Simulation summary

- monoclinic ordered Ge0.75Sn0.25 [No. 8]: PET-OMAD-S (machine-learned potential) energy of formation 0.0 eV/atom
- orthorhombic CdHgZnTe3 [No. 44]: DFT-PBE mean electron mass 0.03 m_e
- monoclinic Sc2AlBP4 [No. 8]: PET-OMat-S (machine-learned potential) shear modulus (Hill average) 28.95 GPa, Young's modulus (Hill average) 76.96 GPa, highest zone-centre vibration of the computed cell 555.5 cm⁻¹, Poisson's ratio (Hill average) 0.329, longitudinal speed of sound in a polycrystal 6.479 km/s, transverse speed of sound in a polycrystal 3.270 km/s
- rock-salt SrS [Fm-3m]: revPBE+D3(BJ) volume 27 Å³/atom; vs experimental value: volume = 27.26 Å³/atom (diffraction)